NbHfZr2Se8 in C2/m, no. 12, +2% biaxial strain in the (100) plane by r2SCAN+rVV10 => lattice constant a 12.51 Å, lattice constant b 7.549 Å, lattice constant c 9.084 Å, density 5.961 g/cm³, mean distance to the nearest neighbour 2.645 Å, shortest distance from Nb to its first shell of neighbours 2.623 Å
Ir2FeCr5N2 in I4/mmm, no. 139 by DFT (r2SCAN) (remark: doubtful) => spin polarisation near the Fermi level 11.93 %
AlBP2 in P-4m2, no. 115, -1% biaxial strain in the (001) plane by TASK => theoretical smallest direct gap 1.388 eV
PtRhRuW in Pmmm, no. 47, on the lattice of NbRuRhPt by r2SCAN-L => density of states within about 0.2 eV of the Fermi level 0.863 states/eV per atom, mean Fermi velocity 3.448 10⁵ m/s
ZnO in P3m1, -2.4% biaxial strain in the (0001) plane by DFT (r2SCAN) (remark: without LO-TO splitting) => highest zone-center phonon frequency 587 cm-1; vs observed: ZnO (P63mc): highest zone-centre phonon 552 cm⁻¹ (the silent B1 mode, at 10 K, by inelastic neutron scattering, on a single crystal)
Au2Na3I in P4/mmm, no. 123 by hybrid DFT (HSE06) => density of states within about 0.2 eV of the Fermi level 0.108 states/eV per atom
Al4Se3SCl4 in P3m1, no. 156 by rVV10 => hole mass (harmonic mean over directions) 1.185 m_e, shear modulus (Hill average) 13.65 GPa, Young's modulus (Hill average) 34.97 GPa, elastic constant C11 76.00 GPa, elastic constant C12 23.37 GPa, elastic constant C13 7.66 GPa
CuCsI2 in P4/nmm, no. 129 by hybrid DFT (HSE06) => density 4.706 g/cm³, mean distance to the nearest neighbour 2.998 Å, lattice constant a 5.483 Å, lattice constant c 10.57 Å, mean distance from the Cu site to its 5 nearest neighbours 2.846 Å